ordered Mg0.5Zn0.5O (P4/mmm), +1.5% uniaxial strain parallel to [110] by B3LYP → theoretical direct gap E_g,dir 4.974 eV [expt.: Mg0.5Zn0.5O (alloy, P63mc): band gap = 4.5 eV (film)]
zinc-blende beryllium selenide, -1.5% (001) biaxial strain by r²SCAN-L → ΔE vs. the undeformed cell 3.619 meV per atom, average in-plane stress (σ_xx + σ_yy)/2 (tensile > 0) -2.255 GPa